DFT results

At the HSE level, rhombohedral Al5N2As3 in R3m, no. 160 shows a volume of 17.4 Å³/atom.
In the lab, unstrained V3Si (Pm-3n) shows a volume of 13.30 Å³/atom (diffraction). According to HSE, cubic V3Si (uniaxial [111] strain of +1.6%) has a volume of 12.7 Å³/atom.
According to r²SCAN, rhombohedral MgZn4Se2Te3 in R3m, no. 160 (uniaxial [1-100] strain of -1%) has a volume of 27.0 Å³/atom.
At the GGA-PBEsol level, tetragonal In2GaAl3As6 in P-4m2, no. 115 shows a volume of 24.5 Å³/atom.
According to r2SCAN+rVV10, monoclinic MoGeO2 in C2/m, no. 12 has a volume of 11.6 Å³/atom.
According to r2SCAN+rVV10, monoclinic AlGaSb2O8 in P2, no. 3 has a volume of 10.2 Å³/atom.
According to r²SCAN, orthorhombic ZrSe2 in Pbca, no. 61 has a volume of 23.2 Å³/atom.
At the GGA-PBEsol level, KLiO in F-43m shows a volume of 16.0 Å³/atom.